At the DFT-HSE06 level, a sheet of WSeTe (-0.5% biaxial strain in its plane) shows a calculated band gap Eg of 1.92 eV. At the PBE+D3(BJ) level, BiSb5Te9 (Cm) (+1.2% biaxial strain in the (001) plane) shows a calculated band gap Eg of 0.00 eV. According to DFT-PBEsol, Al2InAs2Sb (Imm2) (-1% strain applied along the [001] axis) has a calculated band gap Eg of 0.47 eV. According to PBE0@PBE, Ga3InTeSe3 (P3m1) has a calculated band gap Eg of 1.66 eV. According to DFT-PBE, a free-standing 2D crystal of HfSSe (isotropic in-plane strain of +0.75%) has a calculated band gap Eg of 0.93 eV. According to DFT-PBE, WPtSi (P-62m) (at 3 GPa) has a calculated band gap Eg of 0.00 eV. According to DFT (LDA), ZnAlInO4 (R3m) (biaxially strained by +2% in the (0001) plane) has a calculated band gap Eg of 1.61 eV. In the lab, InP (P63mc) shows a band gap of 1.42 eV (nanostructure, 300 K, photoluminescence). At the GW (G0W0@PBEsol) level, wurtzite InP (-1.6% strain applied along the [1-100] axis) shows a calculated band gap Eg of 1.16 eV. When unstrained Ag2O (Pn-3m) is measured, the band gap is 1.2 eV (approximate value). At the r²SCAN0+D4 level, cubic Ag2O (Pn-3m) (+3.6% shear, axes [001] and [110]) (remark: doubtful: the step to a band edge, which was taken from another method's bands, may not hold here) shows a calculated band gap Eg of 2.09 eV. According to LDA (VWN), NbTaN (P3m1) has a calculated band gap Eg of 0.00 eV. At the DFT-PBEsol level, NiCuAl4 (Cmmm) shows a calculated band gap Eg of 0.00 eV. Experiment gives AlSb (F-43m) a band gap of 1.58 eV (zincblende, 300 K). According to DFT-HSE06, AlSb (F-43m) has a calculated band gap Eg of 1.78 eV. At the DFT (LDA) level, Sn2GeSi5 (P3m1) shows a calculated band gap Eg of 0.00 eV. At the HSEsol level, Ge2Sc2Te5 (P-3m1) shows a calculated band gap Eg of 1.10 eV. According to GW (G0W0@PBE), AlGaAsSb (R3m) (+1.5% shear, axes [1-100] and [11-20]) (remark: doubtful: the step to a band edge, which was taken from another method's bands, may not hold here) has a calculated band gap Eg of 1.06 eV. According to r²SCAN+rVV10, In6PAs2Sb3 (Cm) (biaxially strained by -1% in the (100) plane) has a calculated band gap Eg of 0.00 eV. Experimentally, unstrained RuSe2 (Pa-3) has a band gap of 0.9 eV. At the PBE0 level, RuSe2 (Pnnm) (-2.4% uniaxial strain along [010]) shows a calculated band gap Eg of 2.06 eV. At the DFT-r2SCAN level, Nb3TaN4 (Pm-3m) shows a calculated band gap Eg of 0.00 eV. According to DFT-r2SCAN, Li2CdSiTe4 (I-4) (+2.25% shear strain between [100] and [001]) has a calculated band gap Eg of 2.01 eV. According to HSE06@PBE, GeSi2N4 (Cc) (biaxially strained by +1% in the (001) plane) has a calculated band gap Eg of 4.63 eV. At the GW (G0W0@PBEsol) level, Al3BAs4 (P-43m) shows a calculated band gap Eg of 1.01 eV. At the DFT-PBE level, LiAg3Pd2H4 (Amm2) (+2% uniaxial strain along [100], other dimensions held) shows a calculated band gap Eg of 0.00 eV. According to DFT-PBE, BiSn (P63/mmc) has a calculated band gap Eg of 0.00 eV. According to PBE0, ScGaN2 (R-3m) has a calculated band gap Eg of 3.40 eV.